DFT results

Sb2Te3 [R-3m], 2D sheet, 2 layers
functional: PBEsol+D3(BJ)
cleavage energy E_cl: 0.80 J/m²

(010) W2Mo surface [Fmmm], 6.7 Å film
functional: LDA
computed energy band gap: 0.00 eV

SnMoO5 [P21/m], 2D sheet, 2 layers
functional: rev-vdW-DF2
VBM depth below vacuum: 8.46 eV

(001) bcc Fe surface, 4.2 Å film
functional: r2SCAN
remark: doubtful: it includes the strain energy of another functional's geometry
surface energy σ: 2.49 J/m²
experiment: Fe (Im-3m): mean surface energy 1.95 J/m² (in ultra high vacuum or helium)

(010) HfZrNbN3 surface [Imm2], 6.7 Å film
functional: PBEsol
mean NN distance: 2.160 angstrom
vertical distance between the film's topmost and bottommost nuclei: 4.693 angstrom
minimum atomic pair distance r_min: 2.017 angstrom

Sb4Se3Te3 [Pm], 2D sheet, 2 layers
functional: PBE+D3(BJ)
mean NN distance: 2.915 angstrom
out-of-plane distance between the outermost atoms: 17.02 angstrom
mean interlayer distance: 9.747 angstrom

Ta [Im-3m]
functional: PBEsol
lattice parameter along the a axis: 3.282 angstrom
ρ: 17.00 g/cm³
mean NN distance: 2.843 angstrom
avg. distance from Ta to its 8 NNs: 2.843 angstrom
experiment: a = 3.3 Å (bcc, bulk), density 16.68 g/cm³ (bcc)

Li4SrPb3N4 [I-42m]
functional: PBE
remark: doubtful: the cell and its end members may not have kept one structure
LiSrN–LiPbN mixing energy (P42/mmc endmembers as reference): -6.114 meV per atom

WMoSi4 [Cmme]
functional: PET-MAD-S 1.6 (machine-learned potential)
shear modulus (VRH average): 176.4 GPa
polycrystalline Young's modulus (Hill): 407.1 GPa

Ga3Al3As2Sb4 [P1]
functional: r2SCAN
lattice parameter along the a axis: 4.225 angstrom
cell parameter along the b axis: 6.970 angstrom
cell parameter along the c axis: 11.16 angstrom

(010) Ge2SiN4 surface [P21/m], 6.1 Å film
functional: PBEsol
E_vac − E_CBM: 4.88 eV

Ga2AlP3, (010) film, about 12 Å thick ({110} on the underlying cubic axes)
functional: HSE06@PBE
VBM depth below vacuum: 5.95 eV

NaPd3 [I4/mmm], Pt substituting for Pd (site 1 of 2), 1 in 24
functional: PBEsol
remark: doubtful
electronic density of states near the Fermi level (within about 0.4 eV): 0.905 states/eV per atom

BaAlGe [P-6m2], neutral H_i center, 24-atom cell, from the pure elements
functional: PBEsol
remark: doubtful: it includes the strain energy of another functional's geometry
defect formation enthalpy ΔH_f: -0.73 eV

(110) Fe2PtNi surface [Pmmm], 4.2 Å film
functional: LDA
electronic density of states near the Fermi level (within about 0.2 eV): 1.268 states/eV per atom
spin polarization near the Fermi level: -65.08 %
maximum spin magnetic moment on a single atom: 2.826 μ_B

(010) Al4PAs3 surface [Cm], 7.9 Å film
functional: r2SCAN
computed lowest direct band-gap energy E_dir: 2.126 eV

alpha-SnSe [Pnma]
functional: rVV10
lattice parameter along the a axis: 11.92 angstrom
cell parameter along the b axis: 4.257 angstrom
cell parameter along the c axis: 4.548 angstrom
experiment: a = 11.53 Å (low-temperature orthorhombic, Pnma setting, powder XRD, on the paper's own axes)

Ti3Ta2Nb3C4 [P3m1]
functional: PET-OMAD-S (machine-learned potential)
shear modulus (VRH average): 82.44 GPa
polycrystalline Young's modulus (Hill): 214.1 GPa
C11: 361.0 GPa
C12: 91.00 GPa
C13: 95.93 GPa
C33: 310.5 GPa

HfZrSi2O8 [I-4m2]
functional: LDA
E_form: -3.61 eV per atom

Sn2GeSi2 [Imm2], As_Si center (site 3 of 4), 25% As
functional: r2SCAN
remark: doubtful: the k-mesh, or the interpolation on it, may be too coarse
lattice parameter along the a axis: 4.372 angstrom
cell parameter along the b axis: 4.225 angstrom
cell parameter along the c axis: 28.89 angstrom
average distance from the impurity site to the 4 nearest atoms: 2.481 angstrom

Pb5S3Se2 [C2/m]
functional: HSE06@PBE
computed largest E_g near the Fermi energy: 0.776 eV
computed E_LUMO − E_HOMO: 0.776 eV

(11-20) CdZnS2 surface [R3m], 8.0 Å film
functional: MACE-MPA-0 (machine-learned potential)
surface energy σ: 0.31 J/m²

W2Ag [Fmmm]
functional: r²SCAN+rVV10
electronic density of states near the Fermi level (within about 0.2 eV): 0.648 states/eV per atom
Fermi velocity averaged over the Fermi surface: 5.445 10⁵ m/s

(100) PNbS4 surface [I-4], 11.3 Å film
functional: HSE06
remark: doubtful: the cells may differ in a second way, such as a distortion that only some of them made, so their differences needn't come from the stated change
computed energy band gap: 1.66 eV

MgO [F-43m], (110) surface, 11.4 Å film
functional: PBE
VBM depth below vacuum: 5.49 eV
experiment: MgO (Fm-3m): ionisation energy 6.7 eV (MIES)

(11-20) InGaAlSb3 surface [P3m1], 8.9 Å film
functional: MACE-MPA-0 (machine-learned potential)
surface energy σ: 0.42 J/m²

(010) Co4Pd surface [Immm], 3.5 Å film
functional: PBE
vacuum work function: 4.57 eV

(11-20) layered LiNbO2 surface, 5.8 Å film
functional: PBEsol
remark: doubtful: it includes the strain energy of another functional's geometry
surface energy σ: 2.57 J/m²

(010) Ta2O5 surface [Pmmn], 6.6 Å film
functional: optB86b-vdW
remark: doubtful: it includes the strain energy of another functional's geometry
surface energy σ: 0.95 J/m²

SnC [P63mc], neutral Vac_C center (site 2 of 2), 32-atom cell
functional: r²SCAN+D3(BJ)
computed E_LUMO − E_HOMO: 0.000 eV

Ti5Te4 [I4/m], neutral Vac_Ti center (12-fold site), 27-atom cell, Te-rich
functional: PBEsol
defect formation enthalpy ΔH_f: 0.70 eV

Ni2AuIn2 [P3m1]
functional: r2SCAN
electronic density of states near the Fermi level (within about 0.2 eV): 0.493 states/eV per atom